Computed values

compound	space group	system	theory	remark	result	observed
FeLa₂MgO₆	C2/m	at 6 GPa	GGA-PBEsol	-	N(E) within ~0.2 eV of EF 0.509 states/eV per atom; spin polarization near the Fermi level -100 %; highest spin magnetic moment among all atomic sites 1.645 μ_B	-
Zn₆NiMn	I4/mmm	at 6 GPa	r²SCAN	-	unit-cell edge length a 5.292 Å; c-axis length 7.204 Å; crystallographic density Dx 8.327 g/cc; nearest-neighbor distance averaged over all atoms 2.597 Å; d_min(Zn–first shell) 2.597 Å; longest Zn–X distance (X = first-shell neighbor) 2.646 Å	-
GaIn₇Se₄S₄	P3m1	-3% biaxial strain parallel to (0001)	r²SCAN+D3(BJ)	-	mh* (harmonic average over directions) 0.436 m0; strain energy per atom 15.96 meV atom⁻¹; mean in-plane stress (negative in compression) -3.222 GPa	-
gamma′-AlPt₃	-	+1% biaxial strain parallel to (111)	v2-sregTM	-	N(E) within ~0.2 eV of EF 0.686 states/eV per atom; mean Fermi velocity ⟨vF⟩ 3.798 10⁵ m/s	-
RhMo₃	Pm-3n	-	PET-OMAD-S (machine-learned potential)	-	average volume per atom 15 A^3/atom	-
AgNi₃Co₄	P-4m2	-	MACE-MPA-0 (machine-learned potential)	-	K0 178 GPa	-
ZnLi₃Co₈Ge₄	I4/mmm	-	HSE	-	N(E) within ~0.4 eV of EF 0.227 states/eV per atom	-
In₂Rh	Fm-3m	-	AM05	-	formation energy -0.3 eV per atom	-
Si3GeC6	Cm	-2.4% uniaxial strain along [100]	r²SCAN	-	strong-absorption onset (α = 10 μm⁻¹) 3.792 eV; spectral reflectance at 589 nm 23.33 %; index of refraction at 589 nm 2.868; 589 nm extinction coefficient 0.030; index of refraction at 193 nm 3.637; 193 nm extinction coefficient 1.461	-
FeTa₅	Cmmm	alternating spin-up and spin-down (110) planes	GGA-PBEsol	-	N(E) within ~0.4 eV of EF 0.939 states/eV per atom; highest spin magnetic moment among all atomic sites 0.388 μ_B; relative energy vs. the run started from ferromagnetic order -8.92 meV per Fe atom	-
Y5ScSb6	C2/m	+1.5% biaxial strain in the (001) plane	r²SCAN	-	N(E) within ~0.4 eV of EF 0.129 states/eV per atom; strain energy per atom 4.135 meV atom⁻¹; mean in-plane stress (negative in compression) 1.522 GPa	-
CuSr₂Sb₂O₈	C2/m	lattice parameters set to Sr₂CuP₂O₈ values	r²SCAN	-	nearest-neighbor distance averaged over all atoms 1.922 Å; average Sb-site bond length (4 nearest neighbors) 1.858 Å	-
Cu6SnGe	P4/mmm	-	PET-OMat-S (machine-learned potential)	-	shear modulus (VRH average) 30.30 GPa; Hill-averaged Young's modulus 83.43 GPa; C11 142.3 GPa; C12 97.15 GPa; C13 99.57 GPa; C33 138.9 GPa	-
C₄H₂₀Cl₆Ir₂O₆	P-1	-	HSE06+D3	-	unit-cell edge length a 7.134 Å; cell parameter along the b axis 7.416 Å; c-axis length 8.592 Å; crystallographic density Dx 3.000 g/cc; nearest-neighbor distance averaged over all atoms 1.286 Å; d_min(Ir–first shell) 2.056 Å	a = 7.144, b = 7.488, c = 8.636 Å (single crystal, 100 K, single-crystal X-ray diffraction, on the paper's own axes)
Hf5TaSiC3	P3m1	-	r²SCAN-L	-	N(E) within ~0.2 eV of EF 0.455 states/eV per atom	-
WHfSeTe₃	Pm	-	r²SCAN	-	N(E) within ~0.2 eV of EF 0.538 states/eV per atom	-
Au₃Li₃Mn₂	Pmmm	-	SOGGA11	not the ground state; doubtful: it relaxed to a cell whose proportions differ from the given one's by over 8%	formation energy -0.3 eV per atom	-
SiNH₆F	R3m	-	M11-L	-	theoretical energy band gap 4.5 eV	-
TaPt2Se3Te3	P3m1	-	HSE	-	theoretical energy band gap 0.0 eV	-
PdY₂Ge₆	Amm2	-	r²SCAN	doubtful: the k-mesh, or the interpolation on it, may be too coarse	N(E) within ~0.2 eV of EF 0.241 states/eV per atom	-
C₁₈H₁₄N₂O₂Te₂	P2₁/c	-	r²SCAN+D3(BJ)	-	theoretical smallest direct gap 1.817 eV	-
Sr3CdO4	Pm-3m	-	r²SCAN	-	average volume per atom 16 A^3/atom	-
GaCo₄Mn₃	P4/mmm	-	SOGGA	-	N(E) within ~0.2 eV of EF 0.703 states/eV per atom; spin polarization near the Fermi level 87.20 %; highest spin magnetic moment among all atomic sites 2.708 μ_B	-
TiHf₂Te₆	C2/m	-	vdW-DF2	-	N(E) within ~0.2 eV of EF 0.339 states/eV per atom	-
GaInHf₄	Cmmm	under uniaxial strain of +2.4% in the [010] direction	r²SCAN	-	N(E) within ~0.2 eV of EF 0.354 states/eV per atom; strain energy per atom 1.805 meV atom⁻¹; uniaxial stress (tension positive) 1.017 GPa	-
AlNaGeSe₄	I-4	-	PET-OMAD-S (machine-learned potential)	-	K0 21 GPa	-
nickeline (NiAs)	-	+1.5% biaxial strain parallel to (0001)	r²SCAN	without LO-TO splitting	ω_max(Γ) 295 cm⁻¹	-
TcCs₂FCl₅	I4mm	-	WC	doubtful: it includes the strain energy of another functional's geometry	formation energy -1.7 eV per atom	-
Ag3CuRu2	Amm2	-	CHGNet 0.3.0 (machine-learned potential)	-	average volume per atom 16 A^3/atom	-
PdMoSe₄	P2₁/c	-	HSE	-	theoretical energy band gap 0.0 eV	-
2H-TaS₂	P6₃/mmc	+1% biaxial strain parallel to (0001)	r²SCAN+D3(BJ)	-	unit-cell edge length a 3.352 Å; c-axis length 12.07 Å; crystallographic density Dx 6.932 g/cc; nearest-neighbor distance averaged over all atoms 2.474 Å; d_min(S–first shell) 2.474 Å; longest S–X distance (X = first-shell neighbor) 2.474 Å	unstrained TaS2 (2H, P63/mmc): a = 3.34 Å; unstrained TaS2 (hexagonal, P63/mmc): density = 6.86 g/cm³
Ag₂KAsCl₆	R-3	-	DFT-LDA	-	theoretical energy band gap 2.7 eV	-